{"formula": "TiMo2", "sg": "I4/mmm", "xc": "PBEsol", "bulk modulus [GPa]": 210}
{"formula": "ZnO", "sg": "F-43m", "case": "+4.5% biaxial strain in the (111) plane, other dimensions held", "xc": "PBEsol", "mean nearest-neighbor separation [Å]": 2.015, "d_min(O–first shell) [Å]": 2.015, "longest O–X distance (X = first-shell neighbor) [Å]": 2.040}
{"formula": "InAl2N3", "sg": "P3m1", "case": "+1.5% biaxial strain in the (0001) plane", "xc": "PBEsol", "cell volume per atom [Å³/atom]": 12.3}
{"formula": "rock-salt strontium oxide", "sg": "Fm-3m", "case": "+0.5% biaxial strain in the (111) plane", "xc": "PBEsol+D3", "cell volume per atom [Å³/atom]": 16.7, "observed": "unstrained SrO (Fm-3m): volume 17.19 Å³/atom (298 K, diffraction)"}
{"formula": "GeS (germanium monosulfide)", "sg": "P-6m2", "xc": "MACE-MPA-0 (machine-learned potential)", "cell volume per atom [Å³/atom]": 20.5, "observed": "GeS (Pnma): volume 20.48 Å³/atom (diffraction)"}
{"formula": "TaRhAl2", "sg": "P4/mmm", "xc": "PBEsol", "E_form [eV atom⁻¹]": -0.46}
{"formula": "Cs2AgYCl6", "sg": "Fm-3m", "xc": "PBEsol", "cell volume per atom [Å³/atom]": 29.5}
{"formula": "CuAl2 (copper dialuminide)", "sg": "P-3m1", "case": "on the lattice of NiAl2", "xc": "LDA", "remark": "doubtful", "average v_F [10⁵ m/s]": 10.46}
{"formula": "AlWCN", "sg": "P3m1", "xc": "LAK", "cell volume per atom [Å³/atom]": 12.0}
{"formula": "Mo2AsN", "sg": "P-6m2", "xc": "PET-OMAD-S (machine-learned potential)", "remark": "without LO-TO splitting", "highest phonon wavenumber at q = 0 (without LO–TO splitting) [cm-1]": 489}
{"formula": "C15 HfZn2", "xc": "RPBE", "E_form [eV atom⁻¹]": -0.24}
{"formula": "Li2O", "sg": "Fm-3m", "case": "at 2.5 GPa", "xc": "PBEsol", "modulus of rigidity (Hill average) [GPa]": 77.01, "aggregate Young's modulus Y (VRH) [GPa]": 181.5, "elastic constant C11 [GPa]": 222.5, "elastic constant C12 [GPa]": 29.70, "elastic constant C44 [GPa]": 66.25, "observed": "Li2O (Fm-3m) at ambient pressure: Young's modulus 140 GPa (ceramic), C11 216 GPa, C12 25 GPa, C44 67 GPa"}
{"formula": "gamma-TiAl", "sg": "P4/mmm", "case": "at 2 GPa", "xc": "PBEsol", "elastic constant C13 [GPa]": 99.13, "elastic constant C33 [GPa]": 182.7, "elastic constant C44 [GPa]": 126.1, "Poisson's ratio (Voigt–Reuss–Hill average)": 0.260, "aggregate compressional wave velocity V_P [km/s]": 7.507, "transverse acoustic velocity v_T in polycrystalline form [km/s]": 4.273, "observed": "TiAl (γ, P4/mmm) at ambient pressure: Poisson's ratio 0.238"}
{"formula": "B2 RhZn", "xc": "AM05", "density of states within about 0.4 eV of the Fermi energy [states/eV per atom]": 0.915}
{"formula": "YScGaN3", "sg": "P3m1", "case": "-1.5% biaxial strain in the (0001) plane", "xc": "rVV10", "calculated band gap [eV]": 0.79}
{"formula": "AlB3N4", "sg": "P-4m2", "case": "-0.75% biaxial strain in the (100) plane", "xc": "PBEsol", "cell volume per atom [Å³/atom]": 6.8}
{"formula": "infinite-layer CaCuO2", "case": "at 5 GPa", "xc": "PET-OMAD-S (machine-learned potential)", "cell volume per atom [Å³/atom]": 11.0}
{"formula": "CuScO2 (copper scandium oxide)", "sg": "R-3m", "xc": "PW91", "cell volume per atom [Å³/atom]": 11.0, "observed": "CuScO2 (P63/mmc): volume 12.79 Å³/atom (250 K, diffraction)"}
{"formula": "ScInN2", "sg": "P3m1", "xc": "PBEsol", "elastic constant C13 [GPa]": 114.8, "elastic constant C33 [GPa]": 111.7, "elastic constant C44 [GPa]": 60.14, "Poisson's ratio (Voigt–Reuss–Hill average)": 0.353, "aggregate compressional wave velocity V_P [km/s]": 5.852, "transverse acoustic velocity v_T in polycrystalline form [km/s]": 2.790}
{"formula": "beta-tin", "case": "+2.4% biaxial strain in the (001) plane, other dimensions held", "xc": "PBEsol", "mean nearest-neighbor separation [Å]": 3.083, "d_min(Sn–first shell) [Å]": 3.083, "longest Sn–X distance (X = first-shell neighbor) [Å]": 3.176}
{"formula": "rock-salt scandium nitride", "case": "at 3 GPa", "xc": "PET-OMAD-S (machine-learned potential)", "bulk modulus [GPa]": 204, "observed": "ScN (Fm-3m): bulk modulus 221 GPa (powder, synchrotron XRD in a diamond anvil cell to 53.9 GPa)"}
{"formula": "GeSiC2", "sg": "P-6m2", "case": "+1.5% shear strain between [11-20] and [0001]", "xc": "PBE+D3(BJ)", "mean nearest-neighbor separation [Å]": 1.827, "d_min(Si–first shell) [Å]": 1.827, "longest Si–X distance (X = first-shell neighbor) [Å]": 1.827}
{"formula": "Na7LiSe4", "sg": "P-43m", "xc": "PBEsol", "bulk modulus [GPa]": 27}
{"formula": "Ga2InN3", "sg": "I-4m2", "xc": "PBEsol", "hole eff. mass (directional harmonic avg.) [m0]": 0.215, "modulus of rigidity (Hill average) [GPa]": 81.62, "aggregate Young's modulus Y (VRH) [GPa]": 210.6, "elastic constant C11 [GPa]": 303.8, "elastic constant C12 [GPa]": 60.82}